Simulation summary

In experiments on Sn (Fd-3m), the C11 is 69 GPa (cubic, single crystal), the C12 is 29.3 GPa (gray tin, 300 K) and the C44 is 36.2 GPa (semiconducting form). In experiments on Sn (I41/amd), the Poisson's ratio is 0.33 (293 K, annealed). In experiments on Sn (body-centred tetragonal, I41/amd), the Young's modulus is 55 GPa. In experiments on Sn (tetragonal, I41/amd), the shear modulus is 20.4 GPa (polycrystal).
Task: estimate the GFN1-xTB (tight binding) result for α-tin.
Answer: G_Hill 17.48 GPa, Young's modulus E in the Hill approximation 47.70 GPa, elastic tensor component C11 74.54 GPa, elastic tensor component C12 50.70 GPa, elastic tensor component C44 22.60 GPa and polycrystalline Poisson's ratio ν (Hill average) 0.364

Q: What does GFN1-xTB (tight binding) give for monoclinic Mo4S7Se [Cm] (remark: doubtful: it relaxed to a cell whose proportions differ from the given one's by over 8%)?
A: The computed energy gap is 0.90 eV.

Task: estimate the PBE result for cubic Ni2RuSn [Fm-3m].
Answer: volume 13.9 Å³/atom

Task: estimate the PBEsol result for Li2FeCuO4 [I-4m2].
Answer: magnetization M 0.48 μ_B/atom

As measured, Zn0.6Mg0.4O (alloy, wurtzite, P63mc) has an optical gap of 4.35 eV (film, 298 K, direct-gap plot, excitonic edge, barrier layer, optical transmittance).
Task: estimate the HSE06 result for orthorhombic Mg2O5Zn3 [Imm2].
Answer: computed energy gap 3.13 eV

Q: What does PBEsol give for ZnLa2O4 [I4/mmm] (+3.38% shear strain between [110] and [001])?
A: The conduction-band effective mass is 0.60 m₀.

Task: estimate the RPBE result for HfZrSi2O8 [Immm].
Answer: volume 10.7 Å³/atom

Q: What does PBE give for monoclinic C2Ge2Si3Sn [Pm] (-0.8% equibiaxial strain in (010))?
A: The computed energy gap is 0.00 eV.

Task: estimate the SCAN result for Rb2Te [P63/mmc] (at 3 GPa).
Answer: computed minimum direct energy gap 2.624 eV

Q: What does LAK give for orthorhombic O5Sn2Zn3 [Imm2] (remark: doubtful: it includes the strain energy of another functional's geometry)?
A: The heat of formation is -1.62 eV/atom.

Task: estimate the PBE result for hexagonal Fe3Li2O8Te [P6_3mc] (+0.75% equibiaxial strain in (0001)).
Answer: spin polarisation of the electronic states near the Fermi level -37.54 %, maximum local spin moment 3.800 μB, E_strained − E_unstrained 0.392 meV/atom and average in-plane normal stress (+ tensile, − compressive) 1.394 GPa

Q: What does PET-OMat-S (machine-learned potential) give for orthorhombic BiCd3P [Cmme]?
A: The bulk modulus B_0 is 38 GPa.

Q: What does r2SCAN+SOC give for cubic molybdenum trioxide [Pm-3m]?
A: The bulk modulus B_0 is 231 GPa.

Q: What does LAK give for a 2D form of InSScTe2 (biaxially strained in plane by +2%) (remark: doubtful)?
A: The EA is 4.66 eV.

Task: estimate the PET-OMAD-S (machine-learned potential) result for tetragonal AlIn2N4Y [I-4m2].
Answer: lowest zone-center optical phonon frequency (negative if imaginary) -234.8 1/cm

Task: estimate the revPBE result for rhombohedral AlIn2N5Sc2 [R3m].
Answer: conduction-band effective mass 0.58 m₀

In experiments on unstrained SnSe2 (P-3m1), the band gap is 1.23 eV (piezoreflectance and absorption).
Task: estimate the GW (G0W0@PBE) result for 1T-tin diselenide [P-3m1] (+1.5% equibiaxial strain in (0001)).
Answer: computed energy gap 0.53 eV

Q: What does r2SCAN give for cubic HfO6PbSr2 [Fm-3m] (pressurized to 1.5 GPa) (remark: doubtful)?
A: The conduction-band effective mass is 0.35 m₀.

Task: estimate the revTPSS result for hexagonal La2Sc2Si3 [P-6m2].
Answer: computed energy gap 0.00 eV

Task: estimate the r2SCAN result for a 2D form of GaSSeTl (remark: doubtful).
Answer: valence band maximum below the vacuum level 5.78 eV

Experimentally, PbS (Fm-3m) has a bulk modulus of 52.9 GPa.
Q: What does r2SCAN give for galena (lead sulfide) [Fm-3m] (NaCl-type starting structure)?
A: The bulk modulus B_0 is 61 GPa.

Q: What does PBEsol give for AgNiAsCl [R3m] (+1.5% biaxial strain in the (0001) plane)?
A: The DOS near E_F (about ±0.2 eV) is 0.685 states/eV per atom, the Fermi velocity averaged over the Fermi surface is 2.719 10⁵ m/s, the E_strained − E_unstrained is 1.979 meV/atom and the average in-plane normal stress (+ tensile, − compressive) is 1.276 GPa.

Task: estimate the HSE06 result for HfZrSe4 [P-3m1] (+2% biaxial strain in the (0001) plane, other dimensions held).
Answer: computed energy gap 0.91 eV

Q: What does PET-OMat-S (machine-learned potential) give for cubic AlNSn3 [Pm-3m]?
A: The volume is 21.8 Å³/atom.

Task: estimate the PW91 result for tetragonal cupric oxide [P4_2/mmc] (+4.5% shear deformation between [110] and [001]).
Answer: computed energy gap 0.00 eV

Task: estimate the PBE result for Nb2SSe3 [P-6m2] (remark: doubtful).
Answer: DOS near E_F (about ±0.4 eV) 0.718 states/eV per atom

Task: estimate the PET-OMAD-S (machine-learned potential) result for InGaSTe [Pmn21] (+3% uniaxial strain along [100]).
Answer: E_strained − E_unstrained 3.151 meV/atom and axial stress under uniaxial loading (tensile positive) 1.297 GPa

Experimentally, unstrained WO3 (P21/c) has a smallest direct gap of 3.5 eV (direct optical gap, photoelectrochemical).
Task: estimate the HSE06@PBE result for tetragonal tungsten trioxide [P4/nmm] (-3% equibiaxial strain in (001)).
Answer: computed minimum direct energy gap 2.207 eV

Task: estimate the MACE-MPA-0 (machine-learned potential) result for cubic AlRh4Ti3 [Im-3m].
Answer: heat of formation -0.84 eV/atom

Task: estimate the r2SCAN+D3(BJ) result for trigonal Ag2BaS2 [P-3m1].
Answer: heat of formation -1.08 eV/atom

Q: What does PBE give for a 2D form of HfS4V (-0.8% in-plane uniaxial strain perpendicular to the shortest lattice vector)?
A: The magnetization M is 0.17 μ_B/atom.

Task: estimate the PET-OMat-S (machine-learned potential) result for orthorhombic NbO4Ru [Cmmm].
Answer: bulk modulus B_0 215 GPa